Hg2ZnO3 (space group P21/c) / r2SCAN+rVV10 / V/N: 14 Å3/atom
Ca4AuSb3 (space group P63/mmc) / r2SCAN / V/N: 31 Å3/atom
ZnBe2Se3 (space group P42/mmc) / r2SCAN+rVV10 / V/N: 19 Å3/atom
FeZnGaGe (space group P21/c) / r2SCAN / V/N: 15 Å3/atom
Y4FeAs4O (space group I4mm) / r2SCAN+rVV10 / V/N: 21 Å3/atom
Ca2Ga(CN2)2N (space group Cm) / r2SCAN / V/N: 13 Å3/atom
Fe5CoGa2 (space group Pn-3m) / r2SCAN / V/N: 12 Å3/atom
GeTaWS7 (space group Pmc21) / r2SCAN+rVV10 / V/N: 19 Å3/atom
gallium oxide (Ga2O3) (space group Cmc21) / r2SCAN+rVV10 / V/N: 14 Å3/atom [experiment: Ga2O3 (C2/m): volume = 10.44 Å³/atom (273 K, diffraction)]
Zr3Nb2Sn2Si (space group Fmm2) / r2SCAN / V/N: 20 Å3/atom
Ge2Te (space group Pmmn) / r2SCAN+rVV10 / V/N: 27 Å3/atom
Al2N (space group Pmn21) / r2SCAN / V/N: 13 Å3/atom
cesium telluride (Cs2Te) (space group Fm-3m) / r2SCAN+rVV10 / V/N: 58 Å3/atom
Hf2Te5 (space group C2/m) / r2SCAN+rVV10 / V/N: 32 Å3/atom
Au2IrWSe6 (space group P1) / r2SCAN+rVV10 / V/N: 24 Å3/atom
Ti3Fe2Rh3Sn3 (space group P3m1) / PBEsol / V/N: 16 Å3/atom
GeSb4Se4 (space group P-3m1) / r2SCAN+rVV10 / V/N: 28 Å3/atom
CoBSe3 (space group C2/m) / r2SCAN+rVV10 / V/N: 16 Å3/atom
IrPtSnSiSb (space group P4/nmm) / r2SCAN+rVV10 / V/N: 20 Å3/atom
Os2FeAl (space group P-3m1) / r2SCAN / V/N: 14 Å3/atom
Al3O4 (space group C2/m) / r2SCAN / V/N: 10 Å3/atom
Sc2SnO5 (space group P-1), nonmagnetic calculation / r2SCAN / V/N: 12 Å3/atom
CoTiW2S6 (space group P-6m2) / r2SCAN+rVV10 / V/N: 16 Å3/atom
cubic perovskite barium zirconate / r2SCANh / V/N: 15 Å3/atom [experiment: volume = 14.73 Å³/atom (diffraction)]